When MgV2Ga4 (space group I4/mmm) is calculated with AM05, the computed band gap is 0.00 eV.
We ran PBEsol+DMFT on VWN2 (vanadium tungsten nitride) (space group #189) and found that its max. long-lived d moment (PM state) is 0.201 μB, its largest instantaneous d-electron local moment is 1.708 μB and its QP mass enhancement is 1.196.
When Ga2InP2Sb (space group #44) (uniaxial strain ε = -1.5% along [010]) is calculated with LDA, the volume is 23.6 Å3/atom.
When ZnTi5 intermetallic (space group #187) is calculated with PBEsol, the bulk resistivity at room temperature is 64.1 μΩ-cm.
When ZnAg2SiO4 (space group #7) (uniaxial strain ε = +0.5% along [001]) is calculated with SG4, the volume is 12.8 Å3/atom. Experiment gives unstrained ZnAg2SiO4 (Pc) a volume of 12.98 Å³/atom (diffraction).
When Nb7Au intermetallic (space group #123) is calculated with r2SCAN, the electronic DOS in a window of about ±0.2 eV centered on the Fermi energy is 0.846 states/eV per atom.
We ran r2SCAN on beta-WB (space group #63) and found that its volume is 10.3 Å3/atom. Experimentally, WB (I41/amd) has a volume of 10.27 Å³/atom (diffraction).
When ZnBa2Te2F2 (space group #115) is calculated with SevenNet-0 (machine-learned potential) (remark: without LO-TO splitting), the highest phonon wavenumber at q = 0 (without LO–TO splitting) is 240 cm^-1.
We ran PBEsol0 on Ba3Hf2PbO9 (barium hafnium lead oxide) (space group #164) (remark: without LO-TO splitting) and found that its highest phonon wavenumber at q = 0 (without LO–TO splitting) is 818 cm^-1.
When In4PN3 (space group P-43m) is calculated with PET-OMat-S (machine-learned potential), the volume is 18.4 Å3/atom.
When LaBiO3 (lanthanum bismuth oxide) (space group #148) (external pressure of 2 GPa) is calculated with r²SCANh, the computed smallest direct gap is 3.911 eV.
When ScGa2AlN4 (scandium gallium aluminum nitride) (space group #156) (under biaxial strain of -4.5% in the (0001) plane) is calculated with r2SCAN, the volume is 11.2 Å3/atom.